First-principles data

Crystal, Symmetry, measured, Functional, Remark, Formation energy per atom [eV atom⁻¹]
YSc2AlN4, "C2/m, monoclinic", -, PET-OMAD-S (machine-learned potential), -, -1.71
NbSbF, "R3m, rhombohedral", -, GGA-PBEsol, -, -1.06
Li4SiO4 (lithium orthosilicate), "Cmcm, orthorhombic", Li4SiO4 (P21/m): formation enthalpy = -552.5 kcal/mol (298 K), GGA-PBEsol, -, -2.43
CuGaS2, Pmn21, -, PW91, doubtful: it includes the strain energy of another functional's geometry, -0.52
Ni3Zn3Ge2, Pmm2, -, vdW-DF2, doubtful: it includes the strain energy of another functional's geometry, 0.12
FeB (iron monoboride), "Pnma, orthorhombic", formation enthalpy = -73 kJ/mol (quoted from thermochemical reference data), r²SCAN, doubtful: it includes the strain energy of another functional's geometry, -0.22
BaFe2PAs, I4mm, -, GGA-PBEsol, -, -0.74
MoW2Re, Ama2, -, GGA-PBE, -, 0.02
TiSn2O6, "C2, monoclinic", -, r²SCAN, -, -2.22
orthorhombic lithium indium diselenide, -, -, MACE-MPA-0+D3(BJ) (machine-learned potential), -, -0.89
NbSiC2, Cm, -, GGA-PBEsol, doubtful: it includes the strain energy of another functional's geometry, 0.04
Ba2ZrTiO6, "P4mm, tetragonal", -, GGA-PBEsol, -, -3.31
HfTi2N3, "Immm, orthorhombic", -, GGA-PBE, -, -1.67
ZrMoN2, "P-6m2, hexagonal", -, PET-OMat-S (machine-learned potential), -, -0.90
Ba2PbHfO6, "Fm-3m, cubic", -, WC, doubtful: it includes the strain energy of another functional's geometry, -2.59
Ga4P3N, "Cm, monoclinic", -, GGA-PBEsol, doubtful: it relaxed to a cell whose proportions differ from the given one's by over 8%, -0.19
Li2HgI4, "P-42m, tetragonal", -, PBE+D3(BJ), -, -1.10
Ge3Si3N8, "Cc, monoclinic", -, r²SCAN, doubtful: it includes the strain energy of another functional's geometry, -0.69
ZnCuRh4O8, "F-43m, cubic", -, WC, doubtful: it includes the strain energy of another functional's geometry, -0.79
RuNiSi2, "Pmn21, orthorhombic", -, r²SCAN, -, -0.60
WMoSe2Te2, Imm2, -, GGA-PBE, doubtful: it includes the strain energy of another functional's geometry, -0.33
TaWS4, "Cm, monoclinic", -, PBE+D3(BJ), -, -1.06
IrNi2CuPtAl5, "Cm, monoclinic", -, WC, doubtful: it includes the strain energy of another functional's geometry, -0.63
BiSbSeTe2, "R3m, rhombohedral", -, PBE+D3(BJ), -, -0.25
LaYAl2O6, "I-42m, tetragonal", -, SevenNet-l3i5 (machine-learned potential), -, -3.28
orthorhombic nickel germanide, "Pnma, orthorhombic", -, GGA-PBEsol, doubtful: it includes the strain energy of another functional's geometry, -0.37
Ni4SiGe3, "Pm, monoclinic", -, PET-OMat-S (machine-learned potential), -, -0.33
HfGeSi2O8, "Pmmm, orthorhombic", -, LAK, doubtful: it includes the strain energy of another functional's geometry, -2.65
CsRbS3, Cmc21, -, GGA-PBEsol, -, -0.86
CaMgCr4O8, "F-43m, cubic", -, r²SCAN, not the ground state; doubtful: it includes the strain energy of another functional's geometry, -2.63
tetragonal scheelite BiVO4, I41/a, -, GGA-PBE, doubtful: it includes the strain energy of another functional's geometry, -1.92
In3Ga2AlN6, "Cm, monoclinic", -, DFT-LDA, -, -0.61